- 4H-ZnS [P63mc]: r²SCAN formation energy -0.98 eV per atom; vs experiment: ZnS (F-43m): formation enthalpy -206.1 kJ/mol